First-principles data

LDA predicts that Fe<sub>3</sub>CoPtNi [P3m1] (under biaxial strain of -2.25% in the (0001) plane, other dimensions fixed) (remark: doubtful) has a N(E) within ~0.2 eV of E<sub>F</sub> of 1.144 states/eV per atom, a spin polarization near E<sub>F</sub> of 37.65 % and a mean in-plane stress σ<sub>∥</sub> (positive = tensile) of -13.17 GPa.
PET-OMat-S (machine-learned potential) predicts that KBiHf2O6 [Pmm2] (remark: without LO-TO splitting) has a top zone-centre optical mode of 736 cm⁻¹.
PET-MAD-S 1.6 (machine-learned potential) gives ZrMoSi<sub>2</sub> [R-3m] a cell volume per atom of 17.3 A^3/atom.
PBE gives NaPt<sub>3</sub>Al [P6/mmm] (-2% [0001] uniaxial strain) an E(ε) − E(0) of 3.980 meV/atom and a tension-positive uniaxial stress of -3.903 GPa.
RPBE predicts that AuCuSn2 [P-3m1] (+2% biaxial strain in the (0001) plane) has a cell volume per atom of 22.9 A^3/atom.
HSE06@PBE gives TeSO<sub>6</sub> [R-3] (under 3 GPa pressure) a calculated energy band gap of 2.94 eV.
r2SCAN predicts that Pb<sub>2</sub>SSe [P2/m] (-1% equibiaxial strain in (010)) has a calculated energy band gap of 0.38 eV. Measurements on unstrained PbS0.5Se0.5 (alloy, Fm-3m) find a band gap of 0.33 eV (300 K).
vdW-DF-C09 gives Zr<sub>4</sub>Al<sub>3</sub>C<sub>6</sub> [P6<sub>3</sub>/mmc] (under 10 GPa pressure) a N(E) within ~0.4 eV of E<sub>F</sub> of 0.095 states/eV per atom.
PBE gives FeNiO<sub>3</sub> [R-3] (+1% equibiaxial strain in (10-10)) a c-axis length of 13.54 Å, a mass density of 5.832 g/cm^3, a mean distance to the closest neighbouring atom of 1.895 Å, a shortest Fe–neighbor distance in the first coordination shell of 1.876 Å, a longest Fe–X distance (X = first-shell neighbor) of 1.941 Å and an ε<sub>⊥</sub> (normal to the (10-10) plane) of -0.829 %.
PBE+D3(BJ) gives NbSSe [P-3m1] an E<sub>f</sub> of -1.02 eV atom⁻¹.
PBEsol gives MgLaTiO<sub>4</sub> [I4mm] a net magnetic moment μ of 0.14 Bohr magnetons per atom.
RPBE+D3 gives Bi<sub>2</sub>Sb<sub>2</sub>Se<sub>3</sub>Te<sub>3</sub> [Cm] (remark: doubtful: it includes the strain energy of another functional's geometry) an E<sub>f</sub> of -0.24 eV atom⁻¹.
SevenNet-0 (machine-learned potential) predicts that Fe<sub>2</sub>GaN<sub>3</sub> [Imm2] (+1.2% equibiaxial strain in (100)) has a cell volume per atom of 10.5 A^3/atom.
PBEsol gives Pb<sub>2</sub>BiNbO<sub>6</sub> [P4/mmm] (at the lattice parameters of Ba<sub>2</sub>BiNbO<sub>6</sub>) a N(E) within ~0.2 eV of E<sub>F</sub> of 0.175 states/eV per atom.
PBEsol predicts that Ga<sub>8</sub>P<sub>5</sub>As<sub>3</sub> [Pm] has a calculated energy band gap of 0.85 eV.
SevenNet-l3i5 (machine-learned potential) predicts that Si<sub>5</sub>C<sub>3</sub>Ge<sub>2</sub> [I-4m2] (+1.6% equibiaxial strain in (001)) (remark: doubtful: it relaxed to a cell whose proportions differ from the given one's by over 8%) has an E(ε) − E(0) of 2.591 meV/atom and a mean in-plane stress σ<sub>∥</sub> (positive = tensile) of 1.832 GPa.
PBEsol predicts that PtLi<sub>3</sub>Sn<sub>4</sub> [P2/m] has a N(E) within ~0.2 eV of E<sub>F</sub> of 0.396 states/eV per atom.
WC predicts that FeCo<sub>3</sub> [Cmmm] has a cell volume per atom of 10.7 A^3/atom.
PBEsol gives FePt<sub>3</sub> [P4/mmm] a lattice parameter along the a axis of 3.873 Å, a c-axis length of 3.829 Å, a mass density of 18.54 g/cm^3, a mean distance to the closest neighbouring atom of 2.723 Å, a shortest Pt–neighbor distance in the first coordination shell of 2.723 Å and a longest Pt–X distance (X = first-shell neighbor) of 2.739 Å. When FePt3 (isoferroplatinum, Pm-3m) is measured, the density is 18.41 g/cm³ (calculated from X-ray cell).
MACE-MPA-0 (machine-learned potential) gives NiPtCd<sub>2</sub>Al<sub>8</sub> [P2/m] (under biaxial strain of +1.5% in the (001) plane, other dimensions fixed) an E(ε) − E(0) of 4.572 meV/atom and a mean in-plane stress σ<sub>∥</sub> (positive = tensile) of 2.559 GPa.
HSE06 predicts that GeSb2S2Te2 [R3m] (+2% biaxial strain in the (0001) plane) has a calculated energy band gap of 0.82 eV.
LDA predicts that CdSnO<sub>2</sub> [P4mm] has a calculated minimum direct band gap of 0.939 eV.
SevenNet-l3i5 (machine-learned potential) predicts that EuNiPdAl<sub>9</sub> [P-6m2] has a Hill shear modulus of 24.17 GPa, a VRH Young's modulus of 66.16 GPa, an elastic stiffness c11 of 125.5 GPa, an elastic stiffness c12 of 84.08 GPa, an elastic stiffness c13 of 63.00 GPa and an elastic stiffness c33 of 98.91 GPa.
r2SCAN predicts that SnGe<sub>3</sub> [P-4m2] (under biaxial strain of +2% in the (110) plane, other dimensions fixed) has a N(E) within ~0.2 eV of E<sub>F</sub> of 0.038 states/eV per atom, an E(ε) − E(0) of 8.866 meV/atom and a mean in-plane stress σ<sub>∥</sub> (positive = tensile) of 2.651 GPa.